Simulation summary

In2LaPd, thin film exposing the (001) face, about 11 Å thick, with cadmium in place of the outermost indium
functional: HISS
vacuum work function: 3.86 eV

SnZr2 in P4/nmm, no. 129, (100) face, thickness t = 8.1 Å
functional: PBEsol
mean density of states in a window of roughly ±0.2 eV centred on EF: 1.306 states/eV per atom

Ca2SeTe in P4/mmm, As substituting for Se, 25% As
functional: r2SCAN+D3(BJ)-ATM
remark: doubtful: differences from other cells or methods may come from unequal k-meshes, smearings or other settings
maximum local spin moment: 0.513 Bohr magnetons

Hg2Se5Zn3 in Imm2, no. 44, (100) face, thickness t = 4.1 Å
functional: HSE06
ionisation energy: 6.17 eV

AuInSe3Sn in Cmcm, no. 63
functional: GW (G0W0 from PBE)
calculated minimum direct energy gap: 0.842 eV

MgO6Pd3 in Cmmm, no. 65, Au dopant on a Pd site (6-fold site), 1 in every 12 substituted
functional: r2SCAN+D3(BJ)-ATM
remark: doubtful: it includes the strain energy of another functional's geometry
ΔE_sub: 2.15 eV

HNa3Te in Pm-3m, no. 221
functional: HSEsol
calculated max. energy gap near EF: 3.438 eV
calculated HOMO-LUMO energy gap ΔEHL: 3.438 eV

Ge5Rh10Si in Pm, no. 6
functional: PBEsol
mean density of states in a window of roughly ±0.4 eV centred on EF: 0.525 states/eV per atom
largest normal-mode wavenumber at the simulation cell's Brillouin-zone center: 351.2 1/cm
mixing enthalpy with respect to Pbam Rh5Si3 and Pbam Rh5Ge3: 5.892 meV per atom

4H-SZn in P6_3mc, no. 186, vanadium dopant on a Zn site (site 2 of 2), 1 in every 16 substituted
functional: r2SCAN+D3(BJ)
cell spin magnetic moment: 3 Bohr magnetons
maximum local spin moment: 2.390 Bohr magnetons

CaO2 in C2/c, no. 15
functional: r2SCAN+rVV10
calculated max. energy gap near EF: 3.550 eV
calculated HOMO-LUMO energy gap ΔEHL: 3.550 eV

Pd3V2 in Cmcm, no. 63
functional: MEAM (force field)
V/N: 14.4 A^3/atom

IrLaNi2 in R3m, no. 160
functional: LDA
remark: doubtful: it includes the strain energy of another functional's geometry
E_form: -0.31 eV per atom

zinc blende InP in F-43m, no. 216, Er dopant on an In site, 1 in every 16 substituted
functional: HISS
calculated HOMO-LUMO energy gap ΔEHL: 2.036 eV
cell spin magnetic moment: 3 Bohr magnetons
maximum local spin moment: 3.014 Bohr magnetons

CaLa2Se4 in P2/m, neutral Ca-on-La antisite (site 1 of 2), 28-atom cell
functional: SCAN+rVV10
remark: doubtful: the moment doesn't fit the electron count, so bands are partly filled on this k-mesh
cell spin magnetic moment: 0.592 Bohr magnetons
maximum local spin moment: 0.087 Bohr magnetons

WIr8 in I4/mmm, (001) surface, 7.7 Å film
functional: HISS
mean density of states in a window of roughly ±0.2 eV centred on EF: 0.892 states/eV per atom

Cs2ThI4Br2 in I4/mmm
functional: PBEsol
remark: doubtful: the cell and its end members may not have kept one structure
mixing enthalpy with respect to Fm-3m Cs2ThI6 and Fm-3m Cs2ThBr6: 1.692 meV per atom

Zr2Si in I4/mcm, Co substituting for Zr, 1 in 16
functional: HSE06
mean density of states in a window of roughly ±0.4 eV centred on EF: 0.456 states/eV per atom
spin polarization near the Fermi level: 9.10 %
cell spin magnetic moment: 2.235 Bohr magnetons
maximum local spin moment: 2.300 Bohr magnetons

Sr6Si2SO in C2/m
functional: MACE-MPA-0 (machine-learned potential)
V/N: 29.5 A^3/atom

L21 Co2GaHf, neutral Co antisite on the Hf site, 32-atom supercell
functional: PBEsol
mean density of states in a window of roughly ±0.4 eV centred on EF: 0.673 states/eV per atom
spin polarization near the Fermi level: 7.36 %
cell spin magnetic moment: 10.54 Bohr magnetons
maximum local spin moment: 1.557 Bohr magnetons

Ni9Ge2As in P4/mmm, Bi substituting for Ge, 1 in 8
functional: HSE06
remark: doubtful: the average over energy may be far from the value at the Fermi level itself, and can even change the other way
mean density of states in a window of roughly ±0.4 eV centred on EF: 0.349 states/eV per atom

In2O7V2 in C2/m, no. 12
functional: PBEsol
remark: without LO-TO splitting
maximum zone-center phonon frequency (no LO-TO splitting): 760 1/cm

Mo2SeTe7Ti2 in P3m1, no. 156, Bi dopant on a Te site (site 2 of 7), 1 in every 21 substituted
functional: optB88-vdW
mean density of states in a window of roughly ±0.4 eV centred on EF: 0.449 states/eV per atom

BMgRh3 in C2, no. 5, Cu dopant on a Mg site, 1 in every 6 substituted
functional: PET-OMAD-S (machine-learned potential)
ΔE_sub: 1.33 eV

Cu2Ga7Sr3 in C2/m, no. 12, (100) face, thickness t = 4.6 Å
functional: r2SCAN
specific surface energy: 0.73 J m-2

Al3N7Sc4 in Cm, no. 8, O dopant on a N site (site 4 of 7), 1 in every 21 substituted
functional: HSE06
remark: doubtful
ΔE_sub: -2.42 eV

MoNi2Si3 in R3m
functional: MACE-MPA-0 (machine-learned potential)
G_Hill: 48.42 GPa
VRH-averaged elastic modulus E: 132.8 GPa
C11: 220.2 GPa
C12: 135.7 GPa
C13: 154.3 GPa
C33: 228.7 GPa

CN2Zn in I-42d, no. 122, Ga dopant on a Zn site, 1 in every 12 substituted
functional: HSE06
calculated max. energy gap near EF: 2.681 eV
calculated HOMO-LUMO energy gap ΔEHL: 1.391 eV
cell spin magnetic moment: 1 Bohr magnetons
maximum local spin moment: 0.208 Bohr magnetons
lab value: undoped CN2Zn (I-42d): band gap = 4.32 eV (indirect gap)

BaSr4O5 in C2/m
functional: PBEsol
remark: doubtful
electron band mass: 0.51 mₑ

Cu3La2PdZn4 in P-4m2, no. 115
functional: r2SCAN
a-axis length: 4.359 Å
unit cell dimension c: 9.703 Å

Cu2HfS2Se in C2/m, no. 12
functional: HSE06
calculated minimum direct energy gap: 1.877 eV

Co7Cu3 in P3m1, no. 156
functional: PET-OMat-S (machine-learned potential)
bulk modulus K: 168 GPa

cinnabar-type HgTe, Ge dopant on a Hg site, 1 in every 12 substituted
functional: BEEF-vdW
calculated max. energy gap near EF: 0.565 eV
calculated HOMO-LUMO energy gap ΔEHL: 0.565 eV
lab value: undoped HgTe (phase not stated): band gap = 0.0 eV (zero-gap material)